Calculations on ZrPtS₄ (space group No. 12) with PBE0@PBE yield a calculated band gap E_g of 1.7 eV. With GW (G₀W₀@PBE), we obtain for BN (space group No. 187) (biaxially strained by +1% in the (0001) plane) a calculated band gap E_g of 5.7 eV. Measurements on unstrained BN (P-6m2) find an optical gap of 6.04 eV (deep-UV cryogenic micro-photoluminescence of the exciton). Calculations on CrMnO4 (space group P21/m) (-0.8% uniaxial strain along [001]) with DFT-PBEsol yield a longest center-to-vertex distance in the O coordination polyhedron of 1.920 Å and an average transverse strain of 0.357 %. Calculations on Pb₄Mg₄S₇Se (space group No. 8) (biaxially strained by +0.5% in the (100) plane) with WC yield a direction-averaged hole mass m_h (harmonic mean) of 0.385 mₑ. Calculations on MnFePtNi₉ (space group No. 99) (under +3% shear between [001] and [110]) with DFT-PBEsol yield a magnetic moment of 1.0 μB per atom. Calculations on Nb₂MoN₃ (space group No. 187) (-3% strain applied along the [1-100] axis) with DFT-r2SCAN yield a volume per atom of 10 A^3/atom. With DFT-PBEsol, we obtain for V₆GaGe (space group No. 200) an a of 4.730 Å, a calculated density of 7.030 g/cm^3, a ⟨d_NN⟩ of 2.414 Å, a d_min(Ga–first shell) of 2.650 Å and a longest center-to-vertex distance in the Ga coordination polyhedron of 2.650 Å. With PET-OMat-S+D3(BJ) (machine-learned potential), we obtain for ZnSnO₂ (space group No. 99) (at 4 gigapascals) a volume per atom of 15 A^3/atom. Calculations on PbGe2SiO8 (space group Pmmm) with DFT-HSE06 yield a calculated lowest direct bandgap of 1.734 eV. Calculations on MgCd₂O₃ (space group No. 156) with DFT-PBE yield a calculated density of 5.385 g/cm^3, a ⟨d_NN⟩ of 2.102 Å, an a of 3.481 Å, a c of 8.732 Å and a mean distance between the cadmium site and the 4 closest atoms of 2.202 Å. With DFT-PBEsol, we obtain for In₄GaAs₅ (space group No. 160) (at 4 gigapascals) a volume per atom of 26 A^3/atom. With DFT-PBEsol, we obtain for HfZrN2 (space group Fdd2) a calculated density of 10.67 g/cm^3, a ⟨d_NN⟩ of 2.250 Å, an a of 10.82 Å, a unit cell dimension b of 10.89 Å and a c of 6.289 Å. Calculations on LaBiAl₂O₆ (space group No. 132) with SevenNet-l3i5 (machine-learned potential) yield a volume per atom of 11 A^3/atom. Calculations on GaAlN₂ (space group No. 115) with DFT-PBEsol yield a calculated lowest direct bandgap of 2.707 eV. Calculations on BaSrTi₂O₆ (space group No. 225) (biaxially strained by -4.5% in the (001) plane) with PET-OMAD-S (machine-learned potential) yield an energy difference ΔE with respect to the unstrained lattice of 62.59 meV atom⁻¹ and a ⟨σ_∥⟩ (tension positive) of -20.24 GPa. Calculations on an isolated sheet of MoTe₂ with rev-vdW-DF2 yield an ionization energy of 5.1 eV.